Computed values

compound	symmetry	functional	volume [Å³/atom]	measured
MoReO6	Pn-3, no. 201	r2SCAN+U	13.1	-
CuMoS2	P1	r2SCAN+rVV10	15.8	-
MnPd	P21/c, no. 14	r²SCAN	14.9	MnPd (P4/mmm): volume = 14.84 Å³/atom (diffraction)
SrInAlO4	Pnma	r²SCAN	12.6	-
GaNbO3	P21/c, no. 14	r²SCAN	12.2	-
Cu5SeS4	C2/m, no. 12	r2SCAN+rVV10	17.2	-
TaMo2C2	Cmc21, no. 36	r²SCAN	11.9	-
Nb8Fe7CoSb8	F-43m, no. 216	r²SCAN	17.3	-
MgInGaSe4	I-4, no. 82	r2SCAN+rVV10	26.4	-
ZnGe2(NH3)2(CH3)2S4	I212121, no. 24	HSE	21.4	-
In3B4	C2/m, no. 12	r²SCAN	16.0	-
SnRu2Se4	P21/c, no. 14	r2SCAN+rVV10	20.0	-